{"compound": "silver calcium phosphide Ag4CaP2", "space_group": "R-3m", "method": "DFT-LDA", "calculated E_gap [eV]": 0.00}
{"compound": "silver thallium selenide AgTlSe2", "space_group": "C2/m", "method": "GAM", "remark": "doubtful: this method may have relaxed the cell to another structure than the given one", "atomic volume [Å³/atom]": 27.4, "measured": "AgTlSe2 (P-31m): volume 28.01 Å³/atom (diffraction)"}
{"compound": "L12 Pt3Sn", "space_group": "Pm-3m", "system": "+1% biaxial strain in the (001) plane", "method": "MS0", "atomic volume [Å³/atom]": 15.9, "measured": "unstrained Pt3Sn (Pm-3m): volume 16.00 Å³/atom (diffraction)"}
{"compound": "francium osmium fluoride FrOsF6", "space_group": "R-3m", "system": "-2% biaxial strain in the (10-10) plane", "method": "DFT (PBEsol)", "calculated E_gap [eV]": 1.26}
{"compound": "PrRhSi", "space_group": "P4/nmm", "method": "SevenNet-0 (machine-learned potential)", "enthalpy of formation [eV per atom]": -0.94}
{"compound": "ordered Ba0.5Sr0.5Au2O2", "space_group": "I-4m2", "method": "r2SCAN+D3(BJ)-ATM", "atomic volume [Å³/atom]": 18.1}
{"compound": "intermetallic ZrRhPdPt", "space_group": "Pmmm", "method": "r2SCAN meta-GGA", "atomic volume [Å³/atom]": 15.8}
{"compound": "magnesium zinc oxide MgZn2O3", "space_group": "I4/mmm", "system": "+0.8% biaxial strain in the (001) plane", "method": "PET-MAD-S 1.6 (machine-learned potential)", "atomic volume [Å³/atom]": 9.7}
{"compound": "monoclinic O3W", "space_group": "P2_1/c", "system": "at 5 GPa", "method": "PET-OMAD-S (machine-learned potential)", "atomic volume [Å³/atom]": 12.2, "measured": "O3W (P21/c) at ambient pressure: volume 13.24 Å³/atom (diffraction)"}
{"compound": "Ga2SeSi", "space_group": "I-42d", "system": "+1% biaxial strain in the (100) plane", "method": "DFT (PBEsol)", "remark": "doubtful", "static dielectric constant": 16.6}
{"compound": "strontium telluride Sr4Te3", "space_group": "R-3m", "system": "at 2 GPa", "method": "DFT (PBEsol)", "lowest optical phonon frequency at Γ (imaginary shown as negative) [cm^-1]": 42.65}
{"compound": "tin germanide SnGe2", "space_group": "Imm2", "method": "r2SCAN meta-GGA", "density of states within about 0.2 eV of the Fermi energy [states/eV per atom]": 0.017}